DFT-LDA gives rhombohedral KNbO₃ (+4.5% uniaxial strain along [11-20]) a volume of 12.7 Å³ per atom. Experiment gives unstrained KNbO3 (P4mm) a volume of 12.98 Å³/atom (diffraction).

HSE gives ScTa5 (Cmmm) a volume of 18.8 Å³ per atom.

r²SCAN predicts that Au2CdSiS4 (Pmn21) has a density of 6.072 g/cm³, a mean distance to the nearest neighbour of 2.240 Å, a lattice constant a of 7.776 Å, a lattice constant b of 7.129 Å, a lattice constant c of 6.538 Å and a mean distance from the Cd site to its 4 nearest neighbours of 2.636 Å.

GGA-PBEsol predicts that Nb4Co (Fmmm) has a volume of 16.0 Å³ per atom.

PET-MAD-S 1.6 (machine-learned potential) predicts that Ta₄W₂Ru₃ intermetallic (P3̄m1) has a formation energy of -0.17 eV per atom.

r²SCAN gives BeCd₃SeTe₃ (R3m) an electron effective mass of 0.14 electron masses.

optB88-vdW gives the cadmium mercury zinc sulfide CdHg₂ZnS₄ (I4̄2m) a volume of 24.2 Å³ per atom.

RPA@r2SCAN gives KHBr2 (R-3m) a formation energy of -1.14 eV per atom.

DFT-LDA predicts that the calcium mercury fluoride Ca₂HgF₆ (Immm) (+2.4% biaxial strain in the (001) plane) has a volume of 13.3 Å³ per atom.

SevenNet-l3i5 (machine-learned potential) gives Ta3Ti2CN4 (P3m1) an elastic constant C44 of 115.7 GPa, a Poisson's ratio (Hill average) of 0.270, a longitudinal speed of sound in a polycrystal of 6.630 km/s, a transverse speed of sound in a polycrystal of 3.722 km/s and an elastic Debye temperature of 560.0 K.

AM05 predicts that TaAu intermetallic (P4/nmm) (+2.4% uniaxial strain along [100], other dimensions held) has a theoretical band gap of 0.00 eV.

TASK predicts that KNa₂TlBr₃Cl (Pm) has a hole mass (harmonic mean over directions) of 1.756 m_e.

r²SCAN gives the strontium cadmium mercury arsenide Sr₄CdHgAs₄ (Cm) (-0.5% biaxial strain in the (001) plane) (remark: without LO-TO splitting) a highest zone-center phonon of 181 cm⁻¹.

PET-MAD-S 1.6+D3(BJ) (machine-learned potential) gives the indium aluminum phosphide InAl₃P₄ (Pmm2) a volume of 21.4 Å³ per atom.

rVV10 predicts that Ni2InF8 (C2/m) (remark: not the ground state; doubtful) has a bulk modulus of 75 GPa.

r²SCAN predicts that Sn2PbSi5 (P-42m) (-0.75% uniaxial strain along [001]) has a lattice constant a of 5.930 Å, a lattice constant c of 5.846 Å, a density of 4.725 g/cm³, a mean distance to the nearest neighbour of 2.484 Å, a shortest distance from Sn to its first shell of neighbours of 2.593 Å and a longest distance from Sn to its first shell of neighbours of 2.593 Å.